First-principles data

tetragonal ordered Mg1.5Zn1.5Y2Mn (#139) / PBEsol+SOC / near-Fermi-level density of states (DOS, window half-width ≈ 0.4 eV): 0.880 states/eV per atom / largest on-site spin moment: 3.563 μ_B / maximum magnitude of the site-projected orbital moment: 0.015 μ_B
orthorhombic Nb2Ta2AsN3 (#25), +0.8% (001) biaxial strain / PBEsol / lowest zone-centre optic mode frequency (negative when imaginary): 81.98 cm⁻¹
TiAu4 (I4/m), +1.6% biaxial strain in the (110) plane / r2SCAN / atomic volume: 17.2 Å3/atom
B2 cesium iodide, at 0.5 GPa / r²SCAN0 / calculated band gap Eg: 6.00 eV [measured: CsI (Pm-3m) at ambient pressure: band gap 6.2 eV]
In2S3 (R-3c), +1.5% shear strain between [0001] and [1-100] / PET-OMAD-S (machine-learned potential) / lowest zone-centre optic mode frequency (negative when imaginary): 59.24 cm⁻¹
rhombohedral IrCsTe2 (#166), uniaxial strain ε = +1.5% along [0001] / r2SCAN / calculated band gap Eg: 1.13 eV
CdZn2HgSeTe3 (Cm), +1% biaxial strain in the (001) plane / HSE06 / lattice parameter a: 8.911 angstrom / b-axis lattice constant: 8.878 angstrom / lattice parameter c: 6.215 angstrom / calculated density: 6.116 g/cm3 / mean nearest-neighbour (NN) spacing: 2.632 angstrom / min. Te–1NN distance: 2.673 angstrom
orthorhombic ordered In0.2Ga0.8P (#44) / r2SCAN / calculated density: 4.284 g/cm3 / mean nearest-neighbour (NN) spacing: 2.376 angstrom / lattice parameter a: 3.911 angstrom / b-axis lattice constant: 19.61 angstrom / lattice parameter c: 5.545 angstrom / average of the 4 shortest interatomic distances from the P site: 2.401 angstrom
Ga3AsBi2 (Cmc21), on the lattice of Ga3AsSb2 / PBEsol / calculated band gap Eg: 0.00 eV
tetragonal sodium gallate (NaGaO2) (#122), -3% (100) biaxial strain / r2SCAN (remark: without LO-TO splitting) / ω_max(Γ): 749 cm⁻¹
orthorhombic RhRu2YB2 (#65) / PET-OMat-S (machine-learned potential) / bulk modulus: 211 GPa
monoclinic CdSr2B2O6 (#12) / SevenNet-0 (machine-learned potential) / bulk modulus: 84 GPa